First-principles data

We ran MACE-MPA-0 (machine-learned potential) on dinickel boride (Ni2B) in P-62m, hexagonal and found that its volume is 8.9 Å³ per atom. Experimentally, Ni2B (I4/mcm) has a volume of 8.82 Å³/atom (diffraction).
We ran DFT (r2SCAN) on Ag2Tl2Rb3CsTe4 in Pm, monoclinic and found that its lowest optical phonon at the zone centre (negative if imaginary) is 21.06 cm⁻¹.
We ran hybrid DFT (HSE06) on CoZr5 in P4/mmm, tetragonal (under +4.5% shear between [100] and [001]) and found that its theoretical band gap is 0.00 eV.
When Nb2YLaO8 in I-4, tetragonal is calculated with evGW0@r²SCAN, the theoretical band gap is 6.26 eV.
When In6Hf in Fm-3m, cubic is calculated with DFT (r2SCAN), the density of states within about 0.2 eV of the Fermi level is 0.438 states/eV per atom.
When Sn6Se5Te in C2/m, monoclinic is calculated with DFT (r2SCAN), the density is 6.093 g/cm³, the mean distance to the nearest neighbour is 2.985 Å, the lattice constant a is 7.427 Å, the lattice constant b is 12.93 Å, the lattice constant c is 7.444 Å and the β of the conventional cell is 109.7 °.
We ran HSEsol on Ti2MoGe2 in C2/m and found that its density of states within about 0.2 eV of the Fermi level is 0.435 states/eV per atom.
We ran GFN1-xTB (tight binding) on Sn2GeSi9 in P3m1, trigonal (remark: without LO-TO splitting) and found that its highest zone-center phonon is 454 cm⁻¹.
When Ta2CSb in P63/mmc is calculated with hybrid DFT (HSE06), the theoretical band gap is 0.00 eV.
We ran hybrid DFT (HSE06) on Au3V in Pm-3m, cubic and found that its lowest optical phonon at the zone centre (negative if imaginary) is 74.14 cm⁻¹.
When NbAu3SeTe3 in R3m, rhombohedral is calculated with DFT (PBEsol), the formation energy is -0.24 eV per atom.
We ran rev-vdW-DF2 on wurtzite indium(III) antimonide and found that its volume is 36.7 Å³ per atom. As measured, InSb (F-43m) has a volume of 34.12 Å³/atom (diffraction).
When BNbO4 in F-43m is calculated with SevenNet-0 (machine-learned potential), the shear modulus (Hill average) is 29.60 GPa, the Young's modulus (Hill average) is 82.63 GPa, the elastic constant C11 is 159.7 GPa, the elastic constant C12 is 118.2 GPa, the elastic constant C44 is 37.57 GPa and the Poisson's ratio (Hill average) is 0.396.
We ran HISS on wolframite-type nickel(II) tungstate (remark: not the ground state) and found that its volume is 10.6 Å³ per atom. Experimentally, it has a volume of 10.65 Å³/atom (diffraction).
We ran HISS on Hf2Sn in P63/mmc (remark: doubtful) and found that its density of states within about 0.2 eV of the Fermi level is 0.247 states/eV per atom.
When antiperovskite tetramanganese nitride in Pm-3m, cubic is calculated with HISS, the theoretical band gap is 0.00 eV.
We ran DFT (PBEsol) on SiO2 in C2221 (at 6 GPa) (remark: without LO-TO splitting) and found that its highest zone-center phonon is 1261 cm⁻¹. As measured, SiO2 (rutile (stishovite), P42/mnm) at ambient pressure has a highest zone-centre phonon of 967 cm⁻¹ (Raman scattering).
We ran DFT (PBEsol) on SnGa2Sr3Si in Imm2, orthorhombic (under +1.5% shear between [001] and [100]) and found that its density of states within about 0.2 eV of the Fermi level is 0.309 states/eV per atom, its energy relative to the unstrained cell is 0.550 meV/atom and its shear stress is 0.421 GPa.
We ran rev-vdW-DF2 on CdCa2IBr5 in Cm, monoclinic (uniaxial strain ∥ [010]: +2.4%, transverse dimensions constant) and found that its theoretical band gap is 2.58 eV.
We ran hybrid DFT (HSE06) on Al4InN5 in R-3m, rhombohedral and found that its theoretical smallest direct gap is 4.610 eV. Experiment gives Al0.8In0.2N (alloy, P63mc) a band gap of 4.24 eV (film, along c, 300 K, spectroscopic ellipsometry).
We ran DFT (PBEsol) on AuPd in R-3m, rhombohedral (remark: doubtful: two programs disagree under PBEsol) and found that its volume is 15.8 Å³ per atom.
When Fe2PbI6 in C2/m, monoclinic is calculated with rVV10 (remark: without LO-TO splitting), the highest zone-center phonon is 151 cm⁻¹.
When Ag2Na2Cl3Br in P4/mmm, tetragonal is calculated with r²SCAN-L, the hole mass (harmonic mean over directions) is 0.636 m_e and the energy of mixing from Na4Cl3Br and Ag4Cl3Br in the Pm-3m structure is 3.368 meV/atom.
We ran LDA (VWN)+SOC on CaCu2Sn in R-3m (on the lattice of CaPd2Sn) and found that its density of states within about 0.2 eV of the Fermi level is 0.244 states/eV per atom.
We ran r²SCAN+D3(BJ) on ZrTe2S in P21/m and found that its lattice constant a is 5.576 Å, its lattice constant b is 3.873 Å, its lattice constant c is 10.03 Å, its density is 5.897 g/cm³, its mean distance to the nearest neighbour is 2.636 Å and its β of the conventional cell is 100.3 °.
We ran AM05+SOC on IrGa2 in Fm-3m and found that its lowest optical phonon at the zone centre (negative if imaginary) is 171.7 cm⁻¹.
When AuScSe2 in R-3m, rhombohedral is calculated with r²SCANh, the theoretical smallest direct gap is 2.429 eV.
When Ca3AlAsO3 in P63/mmc is calculated with DFT (r2SCAN), the electron effective mass is 0.21 electron masses.
We ran PET-OMAD-S (machine-learned potential) on InGaAs2 in Cmmm and found that its volume is 26.9 Å³ per atom.
We ran DFT (PBEsol) on SnNi2O4 in Fd-3m, cubic (remark: not the ground state) and found that its magnetic moment is 0.57 μB per atom.
When VNbN2 in Pmm2, orthorhombic (superlattice, 1/1 stacking) is calculated with PET-MAD-S 1.6 (machine-learned potential), the formation energy is -1.32 eV per atom.
We ran DFT (r2SCAN) on Sn2Pb3S3Se2 in R-3m and found that its density is 6.870 g/cm³, its mean distance to the nearest neighbour is 2.968 Å, its lattice constant a is 4.238 Å, its lattice constant c is 51.90 Å and its mean distance from the Sn site to its 6 nearest neighbours is 2.966 Å.